First-principles data

Calculations on Ba2SrRuS6 [I4/m] with BEEF-vdW yield a net magnetic moment μ of 0.0 μ_B/atom.
With r2SCAN, we obtain for HfOs4Zn2Ge [P4/mmm] a mass per unit volume of 16.36 g/cm3, an average nearest-neighbor distance ⟨dNN⟩ of 2.626 Å, a lattice parameter a of 4.323 Å, a unit-cell parameter c of 6.209 Å and an average distance from the Os site to its 14 nearest neighbors of 2.839 Å.
Calculations on Ca4HfPtO8 [P2/m] with WC yield a computed energy band gap of 1.3 eV.
Calculations on Ti3Cu4 [I4/mmm] with EAM (force field) (remark: doubtful: it relaxed to a cell whose proportions differ from the given one's by over 8%) yield a volume of 14 Å^3/atom. As measured, Ti3Cu4 (I4/mmm) has a volume of 13.86 Å³/atom (diffraction).
Calculations on Ta2Co [I4/mcm] (under biaxial strain of -1% in the (110) plane) with r2SCAN (remark: doubtful: the average over energy may be far from the value at the Fermi level itself, and can even change the other way) yield a DOS within ~0.2 eV of EF of 0.809 states/eV per atom.
Calculations on LuScCu2O2Se2 [P4mm] (-4.5% uniaxial strain along [110], other dimensions held) with HSE06 yield a computed min. direct gap of 2.567 eV and a median photon energy of the optical transitions of 6.527 eV.
With optPBE-vdW, we obtain for MnRuFeAl [F-43m] (remark: not the ground state) a bulk modulus of 192 GPa.
Calculations on Cd3Sn2SeTe4 [R3m] with PET-OMat-S (machine-learned potential) yield a lowest zone-centre optic mode frequency (negative when imaginary) of -32.48 1/cm.
With v2-sregTM, we obtain for C12H12O4 [C2/m] (under 4.5 GPa) (remark: doubtful) a hole eff. mass (directional harmonic avg.) of 1.427 m0.
With PBEsol, we obtain for Sr2MnO3 [C2/c] (remark: not the ground state) a volume of 15 Å^3/atom.
With PBEsol, we obtain for LaPtSbO6 [P312] (remark: doubtful) an effective mass of electrons of 1.51 m0.
Calculations on CsCoCl3 [P63/mmc] (+2.25% biaxial strain parallel to (0001), zero out-of-plane strain) with PBEsol yield a DOS within ~0.2 eV of EF of 0.882 states/eV per atom, a spin polarisation of the electronic states near the Fermi level of -98.65 %, a maximum local spin moment of 2.437 μB, an energy difference ΔE with respect to the unstrained lattice of 2.605 meV atom⁻¹ and an average of the two in-plane principal stresses (tension taken as positive) of 0.813 GPa. As measured, CsCoCl3 (P63/mmc) has an ordered moment of 3.11 μB (for Co, extrapolated to 0 K, by neutron diffraction, on a single crystal).
Calculations on Cd3Mg2STe4 [Cm] with PET-OMAD-S (machine-learned potential) (remark: without LO-TO splitting) yield a maximum zone-center phonon frequency (no LO-TO splitting) of 326 1/cm.
With PBEsol, we obtain for Sc4N [Cmce] a volume of 19 Å^3/atom.
Calculations on H4ZnO2F2 [C2/m] with r2SCAN+rVV10 yield an E_form of -1.6 eV per atom.
Calculations on Co5Pd4Ni [P3m1] with r2SCAN yield a DOS within ~0.2 eV of EF of 0.822 states/eV per atom, a spin polarisation of the electronic states near the Fermi level of -69.58 % and a maximum local spin moment of 2.212 μB.
With MACE-MPA-0 (machine-learned potential), we obtain for Mg6MnAs2 [P-62c] (remark: not the ground state) a VRH shear modulus G of 17.50 GPa, a Hill-averaged Young's modulus of 46.78 GPa, a maximum zone-centre vibrational frequency of the computational cell of 246.3 1/cm, an energy relative to the P-62m ordering with 50% unlike pairs of 46.56 meV atom⁻¹, a ν_VRH of 0.337 and a speed of sound (longitudinal, polycrystalline) of 4.701 km/s.
Calculations on Zn2Ga3AlIn2 [Immm] with r2SCAN yield a volume of 19 Å^3/atom.
With evGW0@PBEsol, we obtain for ZrPt2Se6 [C2/m] a computed min. direct gap of 1.215 eV.
With rev-vdW-DF2, we obtain for alpha-MoO3 [Pnma] (under biaxial strain of +0.8% in the (100) plane) a computed min. direct gap of 2.731 eV. Measurements on MoO3 (orthorhombic alpha-MoO3, Pnma) find a smallest direct gap of 3.2 eV (nanostructure, diffuse reflectance spectroscopy).
With LDA, we obtain for Ni7Au2 [P-31m] a DOS within ~0.2 eV of EF of 1.766 states/eV per atom, a spin polarisation of the electronic states near the Fermi level of -78.69 % and a maximum local spin moment of 0.586 μB.
Calculations on C12H8Br2CuN4 [P-1] with MS-B86bl (remark: doubtful: it includes the strain energy of another functional's geometry) yield an E_form of 0.1 eV per atom.
Calculations on PtAg [R-3m] (under 5 GPa) with OFR2 yield a DOS within ~0.2 eV of EF of 0.664 states/eV per atom and a ⟨vF⟩ of 5.433 10⁵ m/s.
With WC, we obtain for wurtzite LiBr [P63mc] (under 4.5 GPa) a computed energy band gap of 5.2 eV. When LiBr (rock salt, Fm-3m) at ambient pressure is measured, the band gap is 7.6 eV (mostly low-temperature values).
Calculations on MnC18N5H16O4 [P-1] (uniaxially strained by +1.5% along [001]) with LDA+U yield a maximum local spin moment of 3.717 μB.
With r2SCAN, we obtain for SrCu2GeSb2 [P-3m1] (-2% biaxial strain in the (0001) plane) an out-of-plane strain normal to (0001) of 3.521 %.
With PBEsol+DMFT, we obtain for NbRuCoGa [F-43m] a largest lasting magnetic moment of any d shell in the paramagnetic regime of 0.661 μB, a maximum instantaneous local moment of a d shell of 1.670 μB and a quasiparticle mass renormalization of 1.909.
With MACE-MPA-0 (machine-learned potential), we obtain for Mn4NiC2As [P-6m2] (under biaxial strain of -0.8% in the (11-20) plane) a volume of 11 Å^3/atom.
Calculations on TiMn2Pt [P4/mmm] (spins up-down-up-down) with LDA yield a net magnetic moment μ of 0.0 μ_B/atom.
Calculations on Pt2NiAgAl6 [P3m1] with HSE06 yield a volume of 16 Å^3/atom.
Calculations on SrNb2S6 [P-31m] with HSE06 yield an E_form of -1.2 eV per atom.
With vdW-DF2, we obtain for Ba2IrO6 [Fm-3m] a DOS within ~0.2 eV of EF of 0.636 states/eV per atom.